Computed values

crystal; symmetry; system; functional; remark; result; experiment
KCaCO3F; P-6m2; (11-20) surface, 12.9 Å film; SevenNet-l3i5 (machine-learned potential); -; E_surf 0.43 J m⁻²; -
MnFe3Co4B4; Amm2; -; DFT (PBE); doubtful: it includes the strain energy of another functional's geometry; formation energy per atom -0.28 eV/atom; -
orthorhombic germanium(II) selenide; -; freestanding sheet, number of layers: 2; DFT-LDA; -; electron affinity 3.85 eV; GeSe (Pnma): electron affinity 4.27 eV (ionisation energy less the band gap)
ScTaB2; Pmn21; (100) surface, 7.8 Å film; PET-OMat-S (machine-learned potential); -; E_surf 2.60 J m⁻²; -
Cd2SSe; P4/mmm; (110) surface, 11.1 Å film; DFT (PBEsol); doubtful: the gap is so narrow that the bands may be crossed or inverted; calculated direct band gap 0.864 eV; -
TlBiSeTe; R3m; (11-20) surface, 6.5 Å film; PET-OMAD-S (machine-learned potential); -; E_surf 0.51 J m⁻²; -
VAu4; I4/m; -; DFT (PBE); -; "lattice parameter a 6.517 Å; c-axis length 4.044 Å; crystal density 16.22 g/cm³; average distance from each atom to its closest neighbor 2.845 Å; separation of the closest pair of atoms 2.839 Å"; a = 6.4, c = 3.98 Å (Ni4Mo type)
SnSi3Ge4; P3m1, trigonal; Si-site Mn (next to 3 Ge and 1 Si), 1 out of 12; DFT (PBEsol); -; "D(E) averaged from about 0.4 eV below to about 0.4 eV above E_F 0.153 states/eV per atom; spin polarization near the Fermi level 22.98 %; M_tot per cell 3.487 μ_B; largest local spin magnetic moment μ_spin 3.335 μ_B"; -
NaCl-type gallium mononitride; -; -; DFT (PBEsol); -; V/N 9.4 Å3/atom; GaN (P63mc): volume 11.52 Å³/atom (diffraction)
Ti2Zn3Ge3; C2/m, monoclinic; Zn-site Ga (next to 2 Ge, 4 Ti and 6 Zn), 16.7% Ga substitution; DFT (PBEsol); -; "lattice parameter a 9.423 Å; lattice parameter b 3.721 Å; c-axis length 7.451 Å; avg. dopant–NN distance (12 neighbors) 2.785 Å; ΔV_atom/V_atom 0.062 %"; -
beta-Ga2Se3; Cc; (010) surface, 5.8 Å film; DFT (PBE); doubtful: it includes the strain energy of another functional's geometry; E_surf 0.33 J m⁻²; -
NbTaLi2O6; R-3, rhombohedral; -; DFT (PBEsol); -; "hole conductivity effective mass (directional harmonic mean) 1.764 m_e; modulus of rigidity (Hill average) 99.41 GPa; isotropic Young's modulus in the Voigt–Reuss–Hill (VRH) scheme 243.9 GPa; elastic tensor component C11 270.3 GPa; elastic tensor component C12 51.69 GPa"; -
Bi4O4TeSe; Cmmm, orthorhombic; -; DFT (PBEsol); -; enthalpy of mixing ΔH_mix from the I4/mmm end members Bi2O2Se and Bi2O2Te 8.528 meV atom⁻¹; -
thortveitite-type indium pyrosilicate; -; neutral O vacancy (site 1 of 3), supercell size: 33 atoms, reference: pure elements; DFT (PBEsol); doubtful; formation energy E_f 4.86 eV; -
AlRhTh; P31m, trigonal; -; DFT (r2SCAN); -; "lattice parameter a 7.163 Å; c-axis length 4.157 Å"; -
Ta3Ge2Si4; C2, monoclinic; (001) surface plane, 6.7-Å-thick slab; r²SCAN+rVV10; doubtful: it includes the strain energy of another functional's geometry; E_surf 2.40 J m⁻²; -
GaAl4Sb5; Imm2; (100) surface, 4.4 Å film; DFT (r2SCAN); -; VBM depth below vacuum 5.32 eV; -
Na2ClBr; R-3m, rhombohedral; -; r²SCAN+rVV10; -; "calculated maximum bandgap in the neighbourhood of the Fermi energy 5.061 eV; calculated energy of the lowest unoccupied state relative to the highest occupied state 5.061 eV"; -
Si2CGe; I-42d, tetragonal; Ge-site As, 1 out of 8; LAK; -; "calculated maximum bandgap in the neighbourhood of the Fermi energy 0.746 eV; calculated energy of the lowest unoccupied state relative to the highest occupied state 0.000 eV"; -
SiGeC2; P-4m2; B substituting for C (next to 4 Si), 1 in 16; DFT (r2SCAN); -; substitution energy 2.14 eV; -
HfO2; P42/nmc; (100) surface, 10.8 Å film; DFT (r2SCAN); -; electron affinity 1.68 eV; HfO2 (phase not stated): electron affinity 2.5 eV
titanium monosilicide; -; film, in (100) orientation,, ca. 7 Å thick, outermost titanium exchanged for hafnium; DFT (PBEsol); -; work function φ 3.76 eV; -
cristobalite-type boron orthophosphate; I-4, tetragonal; neutral P self-interstitial, supercell size: 30 atoms, reference: pure elements; DFT (PBEsol); -; formation energy E_f 4.91 eV; -
Ga2In2SSe3; P3m1, trigonal; In-site Zn (next to 1 Ga and 3 Se), 1 out of 8; PBE+D3(BJ); doubtful: the moment doesn't fit the electron count, so bands are partly filled on this k-mesh; "M_tot per cell 0.554 μ_B; largest local spin magnetic moment μ_spin 0.031 μ_B"; -
AlGaSb2; R3m, rhombohedral; (11-20) surface plane, 6.6-Å-thick slab; DFT (PBE); -; "average distance from each atom to its closest neighbor 2.689 Å; vertical distance between the film's topmost and bottommost nuclei 4.929 Å; separation of the closest pair of atoms 2.677 Å"; -
CuYAs2; P4/nmm, tetragonal; (100) surface plane, 7.7-Å-thick slab; DFT (PBEsol); -; D(E) averaged from about 0.2 eV below to about 0.2 eV above E_F 0.359 states/eV per atom; -
NiFeB2; Pmn2_1, orthorhombic; -; PET-MAD-S 1.6 (machine-learned potential); -; V/N 7.7 Å3/atom; -
half-Heusler PbAuY; -; (110) surface plane, 4.8-Å-thick slab; DFT (r2SCAN); doubtful: it includes the strain energy of another functional's geometry; E_surf 1.05 J m⁻²; -
Sn5SSe9; P3m1, trigonal; Se-site Cl (site 8 of 9), 1 out of 27; PET-MAD-S 1.6 (machine-learned potential); doubtful: it includes the strain energy of another functional's geometry; substitution energy -0.88 eV; -
Mg8SiGe3; Pm-3m, cubic; -; DFT (PBE); -; "crystal density 2.791 g/cm³; average distance from each atom to its closest neighbor 2.766 Å; lattice parameter a 6.399 Å; mean bond length at the Si site for 8-fold coordination 2.764 Å; mean bond length at the Ge site for 8-fold coordination 2.773 Å"; -
TaSi2C3; P3m1, trigonal; -; DFT (r2SCAN); -; D(E) averaged from about 0.4 eV below to about 0.4 eV above E_F 0.189 states/eV per atom; -
Nb2HfO6; P42/mnm; (001) surface, 13.4 Å film; hybrid DFT (HSE06); doubtful: the cells may differ in a second way, such as a distortion that only some of them made, so their differences needn't come from the stated change; calculated band-gap energy 0.00 eV; -